DFT results

InAuCuZr$_2$ [Cmmm] by MACE-MPA-0 (machine-learned potential) -> heat of formation -0.37 eV per atom
ScGaN2 [P3m1] by DFT-PBEsol -> CBM effective mass 0.21 m_0
GePb$_2$O$_6$ [C222] by HSEsol -> computed bandgap 2.01 eV
SnTiPb$_2$O$_6$ [I4mm], +1.5% biaxial strain in the (001) plane by MACE-MPA-0 (machine-learned potential) -> average volume per atom 15.1 A^3/atom
Mn$_2$P$_2$S$_3$Te$_3$, two-dimensional structure, +2% biaxial strain in its plane by PW91 (remark: doubtful) -> work function 4.84 eV
Sn2Si4CGe5 [P1] by DFT (r2SCAN) -> a 3.925 angstrom, cell parameter along the b axis 6.797 angstrom, c lattice constant 10.33 angstrom, density 4.705 g/cm³, average nearest-neighbor distance 2.273 angstrom, minimum first-shell distance around Sn 2.374 angstrom
WNbS$_4$ [P$\bar{6}$m2] by vdW-DF-cx -> near-Fermi-level density of states (DOS, window half-width ≈ 0.2 eV) 0.431 states/eV per atom
Mg3PSb [P3m1] by DFT-PBEsol -> a 4.353 angstrom, c lattice constant 6.846 angstrom, density 3.335 g/cm³, average nearest-neighbor distance 2.697 angstrom, minimum first-shell distance around Sb 2.758 angstrom, distance from Sb to its farthest first-shell neighbor 3.052 angstrom
Al$_4$Ni$_2$CoRu [R$\bar{3}$m], -0.8% biaxial strain in the (0001) plane by DFT (LDA) -> net spin moment 0.00 Bohr magnetons per atom
NdMg [P4/mmm], -2% biaxial strain in the (001) plane by DFT (r2SCAN) -> average volume per atom 30.8 A^3/atom; vs measured: unstrained NdMg (Pm-3m): volume 28.96 Å³/atom (diffraction)
ordered Si$_{0.25}$Ge$_{0.75}$C [P$\bar{4}$3m], +2% uniaxial strain along [001] by GFN1-xTB (tight binding) (remark: doubtful) -> hole effective mass m$_h$* harmonically averaged over directions 0.709 m_0
MoReTe$_4$, two-dimensional structure by DFT (r2SCAN) -> work function 4.44 eV
GeSi$_3$C$_3$Sn [P3m1], -0.5% uniaxial strain along [1-100] by GFN1-xTB (tight binding) -> near-Fermi-level density of states (DOS, window half-width ≈ 0.2 eV) 0.120 states/eV per atom, strain energy 0.409 meV per atom, uniaxial tensile stress (negative in compression) -0.924 GPa
Ta$_3$N$_5$ [Imm2], +1.5% biaxial strain in the (001) plane by DFT (r2SCAN) -> computed bandgap 1.71 eV
NbPCl [P-6m2], at 3 GPa by vdW-DF-C09 -> average volume per atom 17.8 A^3/atom
L12 ScPt3 [Pm-3m] by DFT-PBEsol -> average volume per atom 15.4 A^3/atom; vs measured: volume 15.50 Å³/atom (diffraction)
NiAs$_2$O$_6$ [P$\bar{3}$1m] by PW91 -> maximum local spin moment 1.643 μ_B; vs measured: ordered moment 2.11 μB (for Ni, neutron powder diffraction)
hexagonal Li$_3$P, +1% biaxial strain in the (0001) plane by CHGNet 0.3.0 (machine-learned potential) -> average volume per atom 15.1 A^3/atom; vs measured: unstrained Li3P (P63/mmc): volume 14.63 Å³/atom (167 K, diffraction)
rocksalt CrN [Fm$\bar{3}$m] by DFT-PBE (remark: not the ground state) -> near-Fermi-level density of states (DOS, window half-width ≈ 0.2 eV) 1.012 states/eV per atom, mean Fermi speed 2.144 10⁵ m/s, spin polarization ratio near the Fermi energy 76.84 %, maximum local spin moment 2.421 μ_B; vs measured: ordered moment 2.4 μB (for Cr, in the orthorhombic phase below the Néel point, by neutron diffraction)
zincblende InN by GFN1-xTB (tight binding) -> energy relative to wurtzite -9.69 meV per atom
Nb$_2$HfBa$_3$O$_9$ [P4/mmm] by SevenNet-l3i5 (machine-learned potential) (remark: without LO-TO splitting) -> highest-frequency Γ mode without LO–TO splitting 622 1/cm
Ga2SiO5 [Pnnm], -0.5% biaxial strain in the (010) plane by HSE06@PBE -> computed E$_g$^dir 5.027 eV
low quartz (SiO$_2$) by DFT-PBE -> average volume per atom 13.3 A^3/atom; vs measured: volume 12.62 Å³/atom (diffraction)
Be$_3$CdTe$_4$ [P$\bar{4}$3m] by DFT-PBEsol -> density 5.406 g/cm³, average nearest-neighbor distance 2.505 angstrom, a 5.844 angstrom, mean bond length between the Be site and its 4 nearest neighbours 2.474 angstrom
LuLaRb$_2$S$_4$ [C2/m] by MACE-MPA-0 (machine-learned potential) -> polycrystalline shear modulus in the Voigt-Reuss-Hill approximation 23.84 GPa, aggregate Young's modulus Y (VRH) 59.24 GPa, VRH Poisson's ratio 0.243, aggregate compressional wave velocity V$_P$ 3.983 km/s, transverse sound velocity v$_t$ of the polycrystalline aggregate 2.322 km/s, Debye temperature from elastic constants 250.2 K
RbO$_3$Cl [R3m], +0.8% uniaxial strain along [1-100] by PET-OMat-S (machine-learned potential) -> average volume per atom 20.1 A^3/atom; vs measured: unstrained RbO3Cl (R3m): volume 17.51 Å³/atom (diffraction)
tetragonal Mo$_2$N, -1.2% biaxial strain in the (001) plane by DFT-PBEsol -> near-Fermi-level density of states (DOS, window half-width ≈ 0.2 eV) 0.663 states/eV per atom, strain energy 6.411 meV per atom, half-trace of the in-plane stress tensor (compression negative) -7.387 GPa
MgCl$_2$, two-dimensional structure by WC -> E$_{vac}$ − E$_{CBM}$ 1.74 eV
W2CSi [R-3m] by DFT-PBE -> average volume per atom 12.9 A^3/atom
GaScY$_6$N$_8$ [C2/m], -3% uniaxial strain along [010] by PET-OMat-S+D3(BJ) (machine-learned potential) -> strain energy 11.27 meV per atom, uniaxial tensile stress (negative in compression) -9.231 GPa
Ti$_4$CN$_3$ [Pm$\bar{3}$m] by DFT-PBEsol -> a 4.224 angstrom, density 5.407 g/cm³, average nearest-neighbor distance 2.112 angstrom, minimum first-shell distance around C 2.112 angstrom, distance from C to its farthest first-shell neighbor 2.112 angstrom
B20 CoGe [P213], at 4 GPa by DFT (r2SCAN) -> a 4.546 angstrom, density 9.300 g/cm³, average nearest-neighbor distance 2.350 angstrom, minimum first-shell distance around Co 2.350 angstrom, distance from Co to its farthest first-shell neighbor 2.790 angstrom, ΔV/V$_0$ -2.106 %; vs measured: CoGe (Ni3Sn4 type, C2/m) at ambient pressure: density 8.24 g/cm³ (pycnometric); CoGe (cubic B20 (FeSi type), P213) at ambient pressure: a = 4.631 Å (powder, earlier published value)